* Se3Sr2 [I41md], external pressure of 3 GPa: HSE lattice constant a 5.793 Å, lattice constant c 15.78 Å, density 5.169 g/cm³, mean distance to the nearest neighbour 2.756 Å, shortest distance from Se to its first shell of neighbours 2.380 Å, longest distance from Se to its first shell of neighbours 3.158 Å
* Ni2SbZn [Fm-3m]: LDA (VWN) calculated band gap 0.00 eV
* HfMoN4Zr2 [P3m1]: PET-OMat-S (machine-learned potential) lowest optical phonon at the zone centre (negative if imaginary) 86.02 cm⁻¹
* AlW2 [I4/mmm]: r²SCAN (remark: doubtful: the average over energy may be far from the value at the Fermi level itself, and can even change the other way) density of states within about 0.4 eV of the Fermi level 0.599 states/eV per atom
* MoNb2Ru9 [P-3m1]: SevenNet-0 (machine-learned potential) bulk modulus 268 GPa
* S5Se3Sn3Ta [Pm]: rVV10 volume 24.8 Å³ per atom
* ordered Sn0.25Ge0.75Se0.5Te0.5 [Cm]: SG4 volume 24.6 Å³ per atom
* lithium niobite (LiNbO2), (10-10)-plane biaxial strain: -2%: SOGGA volume 9.0 Å³ per atom [expt.: unstrained LiNbO2 (P63/mmc): volume = 9.66 Å³/atom (diffraction)]
* C3Mg2 [C2/m]: HSE calculated smallest direct gap 3.131 eV
* CrMnNb2 [Fm-3m], uniaxial [001] strain of -2%: GGA-PBEsol lowest optical phonon at the zone centre (negative if imaginary) 234.1 cm⁻¹
* Br5ClCsLiTe [P1]: LAK (remark: doubtful) hole mass (harmonic mean over directions) 7.185 m_e
* AlPt4Ti [Cmmm], (001)-plane biaxial strain: +2%: EAM (force field) (remark: doubtful: it relaxed to a cell whose proportions differ from the given one's by over 8%) lowest optical phonon at the zone centre (negative if imaginary) 64.19 cm⁻¹